Simulation summary

We ran GGA-PBE on the (100) surface of ordered W0.4Mo0.6 (No. 12) (19.4 Å slab) and found that its specific surface energy is 3.01 J/m2. When Cu4ScY3 (No. 229) is calculated with PET-OMAD-S (machine-learned potential), the Hill-averaged shear modulus G_H is 35.05 GPa, the Young's modulus E in the Hill approximation is 91.20 GPa, the highest zone-center phonon frequency of the computed cell is 178.2 cm⁻¹, the VRH Poisson's ratio is 0.301, the isotropic aggregate V_P is 4.485 km s⁻¹ and the transverse sound velocity v_t of the polycrystalline aggregate is 2.393 km s⁻¹. When the (010) surface of Mo2W (No. 69) (4.4 Å slab) is calculated with CHGNet 0.3.0 (machine-learned potential), the specific surface energy is 2.03 J/m2. When Cd substituting for Zn (12-fold site) in Ag5Zn8 (I-43m) (1 in 16) is calculated with GGA-PBEsol (remark: doubtful: the k-mesh, or the interpolation on it, may be too coarse), the density of states within about 0.4 eV of the Fermi energy is 0.196 states/eV per atom. We ran GGA-PBE on the (110) surface of ZrGeTe4 (Cmc21) (7.7 Å film) and found that its average nearest-neighbor distance ⟨d_NN⟩ is 2.742 Å, its distance between the top and bottom atomic planes of the slab is 7.542 Å and its min. internuclear distance is 2.586 Å. We ran HSE on Lu_i^0 in F9LuSc2 (No. 65) (supercell size: 24 atoms) and found that its calculated maximum gap around the Fermi energy is 6.064 eV, its calculated gap between the highest occupied and lowest unoccupied levels is 1.514 eV, its cell spin magnetic moment is 1 μB and its max. atomic spin moment m_s is 0.266 μB. When ordered In0.8Ga0.2P0.4Sb0.6 (No. 8) is calculated with LDA, the calculated VBM–CBM gap is 0.00 eV. As measured, TiO2 (P42/mnm) has a volume of 10.41 Å³/atom (diffraction). When titanium dioxide (No. 137) is calculated with GGA-PBEsol, the volume per atom is 9.7 Å3/atom. We ran SevenNet-l3i5+D3(BJ) (machine-learned potential) on AlHf2O6Rb (No. 123) and found that its elastic stiffness coefficient c44 is 49.22 GPa, its VRH Poisson's ratio is 0.270, its isotropic aggregate V_P is 6.345 km s⁻¹, its transverse sound velocity v_t of the polycrystalline aggregate is 3.564 km s⁻¹ and its Debye temperature from elastic constants is 485.0 K. We ran GGA-PBE on Pb_Ga in ordered YSc0.5Ga0.5N2 (No. 160) (1 in every 4 substituted) (remark: doubtful: it includes the strain energy of another functional's geometry) and found that its substitution energy E_sub is 2.65 eV. We ran CHGNet 0.3.0 (machine-learned potential) on the (0001) surface of Co2Fe3 (No. 166) (12.3 Å slab) and found that its specific surface energy is 1.56 J/m2. We ran PBEsol+D3(BJ) on a neutral Cl vacancy in rock-salt NaCl (Fm-3m) (54-atom cell) and found that its cell spin magnetic moment is 1 μB and its max. atomic spin moment m_s is 0.136 μB.